Calculated properties

| compound | space group | case | functional | remark | result | observed |
|---|---|---|---|---|---|---|
| Ca2Co3Au | R-3m | - | MACE-MPA-0 (machine-learned potential) | - | formation enthalpy -0.1 eV per atom | - |
| Mn2Ga2S5 | P-3m1 | - | rVV10 | not the ground state | total magnetic moment per atom 1.0 Bohr magnetons per atom | - |
| ordered InSb0.75P0.25 | Cm | - | r²SCAN | - | unit cell dimension a 16.77 Å; lattice constant b 4.518 Å; lattice parameter c 7.802 Å; volumetric mass density 5.429 g/cm³; average nearest-neighbor distance ⟨dNN⟩ 2.706 Å; β angle of the conventional unit cell 117.7 ° | - |
| CSi13 | R3m | - | PET-OMat-S (machine-learned potential) | - | stiffness matrix element C44 57.44 GPa; νH 0.231; empirical-model Hv 9.013 GPa; longitudinal wave velocity of the polycrystalline aggregate 8.503 km s⁻¹; vt (polycrystal) 5.032 km s⁻¹; elastic Debye temperature θD 622.2 K | - |
| MgPt5As | P4/mmm | - | r²SCAN+D3(BJ) | - | formation enthalpy -0.5 eV per atom | - |
| Y2Co2Cu | Immm | on the lattice of Y2Ir2Cu | r²SCAN | - | total magnetic moment per atom 0.4 Bohr magnetons per atom | - |
| Cd4Hg2STe5 | P3m1 | (0001) biaxial strain, ε = +1% | GGA-PBEsol | without LO-TO splitting | highest phonon wavenumber at q = 0 (without LO–TO splitting) 258 cm-1 | - |
| CoSn2 | I4/mcm | +3% strain along [110], no Poisson relaxation | DFT-LDA | - | density of states within about 0.2 eV of the Fermi energy 0.531 states/eV per atom; strain-induced change in total energy 10.21 meV atom⁻¹; uniaxial stress (tension positive) 5.998 GPa | - |
| Zr4Zn3In | P4/mmm | - | r²SCAN | - | density of states within about 0.2 eV of the Fermi energy 0.683 states/eV per atom | - |
| ZrS | P4/nmm | (001) biaxial strain, ε = +2% | GGA-PBEsol | - | calculated E_gap 0.0 eV | unstrained ZrS (NaCl type, Fm-3m): band gap = 0 eV (a metal, no gap) |
| BeMg3Se2Te2 | Pmm2 | - | GGA-PBEsol | - | conduction-band effective mass 0.20 m_e | - |
| Au3VS2Te2 | Cmm2 | - | mBEEF | - | V/N 27 A^3/atom | - |
| CuNi4Zn5 | P4/mmm | - | GGA-PBEsol | - | min. optical phonon freq. at Γ (imag. as negative) 68.18 cm-1; phonon contribution to the basal-plane electrical resistivity at 300 K 5.783 uOhm cm; phonon-limited resistivity along the c axis at 300 K 3.339 uOhm cm; electron-phonon interaction constant lambda 0.154; electron mean free path (EMFP) at 300 K 22.66 nm | - |
| Sc2O2S | P-3m1 | -3% [0001] uniaxial strain | PET-OMat-S+D3(BJ) (machine-learned potential) | - | V/N 13 A^3/atom | unstrained Sc2O2S (P63/mmc): volume = 13.43 Å³/atom (diffraction) |
| Ti3Au | P4/mmm | - | PBEsol+DMFT | - | largest long-lived d-shell local moment in the paramagnetic state 0.231 Bohr magnetons; instantaneous d-shell moment (maximum over sites) 1.684 Bohr magnetons; m*/m_band 1.223 | - |
| Zr2Co2Ag | Immm | (001) biaxial strain, ε = -0.75% | r²SCAN | - | unit cell dimension a 4.230 Å; lattice constant b 5.238 Å; lattice parameter c 7.418 Å; volumetric mass density 8.249 g/cm³; average nearest-neighbor distance ⟨dNN⟩ 2.445 Å; shortest Ag–neighbor distance in the first coordination shell 2.611 Å | - |
| BeCdSn2SbAs3 | Cm | (001) biaxial strain, ε = -1.2% | GGA-PBEsol | - | strain-induced change in total energy 1.934 meV atom⁻¹; average in-plane normal stress (+ tensile, − compressive) -1.003 GPa | - |
| HgN2 | C2/m | - | r²SCAN | - | calculated E_gap 1.0 eV | - |
| Hf2ZrS3Te3 | P3m1 | - | rVV10 | - | density of states within about 0.2 eV of the Fermi energy 0.287 states/eV per atom; G_Hill 19.92 GPa; Hill-averaged Young's modulus 49.60 GPa; stiffness matrix element C11 91.16 GPa; stiffness matrix element C12 19.19 GPa; stiffness matrix element C13 12.22 GPa | - |
| Fe4SiGe3 | Im-3m | - | PET-OMat-S (machine-learned potential) | - | formation enthalpy -0.1 eV per atom | - |
| In2CO | R-3m | - | r²SCAN | - | V/N 15 A^3/atom | - |
| WTiC2 | Amm2 | - | DFT-LDA | doubtful: it includes the strain energy of another functional's geometry | formation enthalpy -0.2 eV per atom | - |
| Sc2ZrO | Cmmm | - | GGA-PBEsol | - | νH 0.286; longitudinal wave velocity of the polycrystalline aggregate 5.956 km s⁻¹; vt (polycrystal) 3.259 km s⁻¹; elastic Debye temperature θD 420.6 K | - |
| TlPF6 | R-3m | +1.6% biaxial strain in (0001), no Poisson relaxation | TASK | - | calculated E_gap 8.8 eV | - |
| LaSeO3F | P-1 | -3% [001] uniaxial strain | r²SCAN | - | average strain perpendicular to the loading direction -0.978 % | - |
| GeHf2SiSb2 | P-4m2 | - | r²SCAN+D3(BJ) | - | density of states within about 0.2 eV of the Fermi energy 0.307 states/eV per atom | - |
| CoNiB2 | Amm2 | - | HSE | - | density of states within about 0.2 eV of the Fermi energy 0.322 states/eV per atom; mean carrier speed at the Fermi energy 5.098 10⁵ m/s; G_Hill 149.8 GPa; Hill-averaged Young's modulus 386.8 GPa; νH 0.291; longitudinal wave velocity of the polycrystalline aggregate 8.203 km s⁻¹ | - |
| Ca2Sn3O8 | C2/m | +2% uniaxial strain along [010] | GGA-PBEsol | without LO-TO splitting | highest phonon wavenumber at q = 0 (without LO–TO splitting) 602 cm-1 | - |
| BeCd3S4 | P-43m | - | GGA-PBEsol | - | mean κ_lat (T = 300 K) 7.745 W/(m K); average lattice thermal conductivity of the isotopically pure crystal at 300 K 8.015 W/(m K) | - |
| Cu2CdSiS3Se | Cm | - | B3LYP | - | calculated minimum direct band gap 2.402 eV | - |
| Ru2Ga2Ge | P-3m1 | - | r²SCAN | - | resistivity ρ at 300 K 26 uOhm cm | - |
| VWCN | P3m1 | +1.6% strain along [11-20], no Poisson relaxation | r²SCAN+SOC | - | density of states within about 0.2 eV of the Fermi energy 0.183 states/eV per atom; mean carrier speed at the Fermi energy 2.652 10⁵ m/s; strain-induced change in total energy 5.049 meV atom⁻¹; uniaxial stress (tension positive) 10.36 GPa | - |